| Compound | Symmetry | Case | Functional | Result | expt. |
|---|---|---|---|---|---|
| YSc2In2N5 | R3m | ε_[1-100] = -0.75%, uniaxial | DFT-PBE | lattice constant a 3.300 Å; lattice constant c 40.23 Å; density 6.251 g/cm³; mean distance to the nearest neighbour 2.307 Å; shortest distance from Y to its first shell of neighbours 2.364 Å; longest distance from Y to its first shell of neighbours 2.390 Å | - |
| YPt2Si2 | P4/nmm | - | DFT-PBE | lattice constant a 4.199 Å; lattice constant c 9.872 Å; density 10.21 g/cm³; mean distance to the nearest neighbour 2.579 Å | - |
| SnGeC2 | Cm | (001)-plane biaxial strain: -0.5% | DFT-r2SCAN | lattice constant a 5.852 Å; lattice constant b 10.13 Å; lattice constant c 5.569 Å; density 6.499 g/cm³; mean distance to the nearest neighbour 2.022 Å; shortest distance from Ge to its first shell of neighbours 1.951 Å | - |
| BaSi | Cmcm | +3% biaxial strain in the (001) plane | DFT-PBEsol | lattice constant a 5.130 Å; lattice constant b 12.32 Å; lattice constant c 4.042 Å; density 4.301 g/cm³; mean distance to the nearest neighbour 2.940 Å; shortest distance from Ba to its first shell of neighbours 3.414 Å | BaSi (Cmcm): a = 5.028, b = 11.929, c = 4.131 Å (diffraction, on the paper's own axes); unstrained BaSi (Cmcm): density 4.433 g/cm³ (X-ray) |
| TiMoSe4 | Pmma | under an applied pressure of 1 GPa | PBE+D3(BJ) | lattice constant a 12.29 Å; lattice constant b 3.316 Å; lattice constant c 5.833 Å; density 6.420 g/cm³; mean distance to the nearest neighbour 2.524 Å; shortest distance from Ti to its first shell of neighbours 2.524 Å | - |
| SnSi3O8 | C2/m | ε_[010] = -1%, uniaxial | DFT-PBEsol | lattice constant a 8.603 Å; lattice constant b 5.624 Å; lattice constant c 4.374 Å; density 5.195 g/cm³; mean distance to the nearest neighbour 1.799 Å; shortest distance from Si to its first shell of neighbours 1.758 Å | - |
| Ti3Co3Ge2Si | P-6 | - | DFT-PBEsol | lattice constant a 6.034 Å; lattice constant c 3.724 Å; density 6.982 g/cm³; mean distance to the nearest neighbour 2.397 Å; shortest distance from Si to its first shell of neighbours 2.290 Å; longest distance from Si to its first shell of neighbours 2.558 Å | - |
| TeSe5 | C2 | (001)-plane biaxial strain: -1.2% | PBE+D3(BJ) | lattice constant a 13.97 Å; lattice constant b 8.081 Å; lattice constant c 5.318 Å; density 5.778 g/cm³; mean distance to the nearest neighbour 2.496 Å; shortest distance from Te to its first shell of neighbours 2.625 Å | - |
| InGaP2 | Pmn21 | -1.5% biaxial strain in the (001) plane | DFT-PBE | lattice constant a 3.983 Å; lattice constant b 8.005 Å; lattice constant c 5.805 Å; density 4.422 g/cm³; mean distance to the nearest neighbour 2.416 Å; shortest distance from In to its first shell of neighbours 2.537 Å | - |
| Ba3FeSb3 | Cmce | - | DFT-PBE | lattice constant a 21.00 Å; lattice constant b 7.215 Å; lattice constant c 14.14 Å | - |
| Ti2Ta2NbVC6 | Amm2 | - | DFT-r2SCAN | lattice constant a 4.381 Å; lattice constant b 4.397 Å; lattice constant c 13.14 Å; density 8.835 g/cm³; mean distance to the nearest neighbour 2.143 Å; shortest distance from Ta to its first shell of neighbours 2.167 Å | - |
| TeSe | P4/mmm | ε_[110] = -0.75%, uniaxial | DFT-PBEsol | lattice constant a 4.190 Å; lattice constant c 2.981 Å; density 6.555 g/cm³; mean distance to the nearest neighbour 2.942 Å; shortest distance from Te to its first shell of neighbours 2.942 Å; longest distance from Te to its first shell of neighbours 2.984 Å | - |